Simulation summary

| Crystal | Symmetry | System | experimental value | Functional | Result |
|---|---|---|---|---|---|
| rhombohedral Yb2O3 | R-3c, #167 | - | - | the Hubbard-I limit (on PBEsol, with multiplets scaled to measurement) | charge transfer energy ΔCT from the occupied bands to the 4f shell 4.2 eV; rare-earth valence (Hubbard-I) 3 |
| monoclinic NaHfON | P2_1/m, #11 | - | - | hybrid DFT (HSE06) | calculated bandgap energy 3.94 eV |
| tetragonal CsAg2CuSe3 | P4_2/mmc, #131 | - | - | r2SCAN+rVV10 | E_f -0.45 eV atom⁻¹ |
| MgNi2Sb | Fm-3m | - | - | r2SCAN+rVV10 | crystallographic density Dx 7.75 g/cm3; energy relative to competing phases 116 meV/atom; atomisation energy per atom 3.82 eV atom⁻¹; Fermi-level density of states 0.38 per eV per atom |
| MoSCl3 | C2/c | - | - | r2SCAN+U+rVV10 | calculated bandgap energy 2.21 eV |
| BiMnS2Cl | Pnma | - | - | DFT (r2SCAN) | net magnetization 0.00 Bohr magnetons per atom |
| orthorhombic RbVO3 | Pbcm, #57 | - | volume 17.18 Å³/atom (diffraction) | r2SCAN+rVV10 | volume 16.6 Å³ per atom |
| monoclinic NiSO4·H2O | C2/c, #15 | - | - | r2SCAN+rVV10 | net magnetization 0.00 Bohr magnetons per atom |
| Ra3BaGe2 | P21/m | - | - | hybrid DFT (HSE06) | calculated bandgap energy 0.28 eV |
| TiP | P63/mmc | - | - | DFT-PBE | calculated bandgap energy 0.00 eV |
| LiBa2ScO4 | P4/mmm | - | - | hybrid DFT (HSE06) | calculated bandgap energy 3.17 eV |
| RbZnAuSe2 | Cmme | - | - | HSEsol | calculated minimum direct band gap 2.38 eV; crystallographic density Dx 6.18 g/cm3; energy relative to competing phases 7 meV/atom |
| rhombohedral LiNi3Fe2O8 | R-3m, #166 | - | - | DFT (r2SCAN) | maximum on-site magnetic moment 3.51 μB; net magnetization 0.00 T; FM stabilisation energy against the most favourable competing order -106 meV per magnetic atom |
| NbS | Pnma | - | - | DFT-PBE | shear modulus 73 GPa; E 187 GPa |
| hexagonal YPdTl | P-62m, #189 | - | - | the RPA on formation and cohesion (on PBEsol's orbitals) | cohesive energy in the random-phase approximation 3.97 eV atom⁻¹; formation energy in the random phase approximation -0.74 eV atom⁻¹ |
| monoclinic Tl2Hg3Se4 | C2/c, #15 | - | - | r2SCAN+rVV10 | E_f -0.33 eV atom⁻¹ |
| rhombohedral NaMn(CN)3 | R-3, #148 | - | - | DFT (r2SCAN) | maximum on-site magnetic moment 4.18 μB; net magnetization 0.20 T; FM stabilisation energy against the most favourable competing order 7 meV per magnetic atom |
| orthorhombic BaS3 | P2_12_12, #18 | - | - | r2SCAN+rVV10 | E_f -1.26 eV atom⁻¹ |
| NiAs-type TiSb | P63/mmc | double counting: fixed, kelvin: 600 | - | PBEsol+DMFT at 600 K with a fixed double counting, paramagnetic | Eg (DMFT, paramagnetic) 0.0 eV; DMFT mass enhancement 1.3; DMFT Sommerfeld coefficient Cel/T per formula unit 6.6 mJ/(mol K²); largest dynamically screened local magnetic moment along a single axis in the paramagnetic phase (DMFT) 0.3 μB; largest DMFT instantaneous local moment m_inst along the spin quantisation axis 1.66 μB |
| β-Nb2N | P-31m, #162 | - | - | r2SCAN+rVV10 | volume 13.4 Å³ per atom |
| RaIn2Po4 | I422 | - | - | DFT (r2SCAN) | net magnetization 0.00 Bohr magnetons per atom |
| orthorhombic NaUO2Cl2 | Amm2, #38 | - | - | DFT (r2SCAN) | volume 23.7 Å³ per atom |
| monoclinic CoVO2(OH)2 | P2_1, #4 | - | - | r2SCAN+rVV10 | E_f -1.71 eV atom⁻¹ |
| tetragonal Zn4MnTe5 | I-4, #82 | - | - | r2SCAN+rVV10 | crystallographic density Dx 5.52 g/cm3; energy relative to competing phases 10 meV/atom; atomisation energy per atom 2.80 eV atom⁻¹ |
| monoclinic CrBr2 | C2/m, #12 | - | - | r2SCAN+U+rVV10 | maximum on-site magnetic moment 3.56 μB; net magnetization 0.00 T; FM stabilisation energy against the most favourable competing order -10 meV per magnetic atom |
| monoclinic Li2Ni3O6 | C2/m, #12 | - | - | DFT (r2SCAN) | E_f -1.39 eV atom⁻¹ |
| monoclinic Rb6Te2O9 | C2/c, #15 | - | - | DFT (r2SCAN) | crystallographic density Dx 4.28 g/cm3; energy relative to competing phases -17 meV/atom; atomisation energy per atom 3.59 eV atom⁻¹ |
| monoclinic Ga2Cr3O8 | C2/m, #12 | - | - | hybrid DFT (HSE06) | calculated bandgap energy 2.05 eV |
| AcCuSn | P42mc | - | - | DFT (r2SCAN) | shear modulus 33 GPa; E 85 GPa |
| orthorhombic LaAuS | Pnma, #62 | - | - | r2SCAN+rVV10 | crystallographic density Dx 8.01 g/cm3; atomisation energy per atom 5.27 eV atom⁻¹ |
| tetragonal CsAuIBr2 | I4/mmm, #139 | - | - | r2SCAN+rVV10 | crystallographic density Dx 5.69 g/cm3; energy relative to competing phases 17 meV/atom; atomisation energy per atom 2.74 eV atom⁻¹ |
| tetragonal RaMgI4 | I4_1/a, #88 | - | - | HSEsol | volume 42.8 Å³ per atom |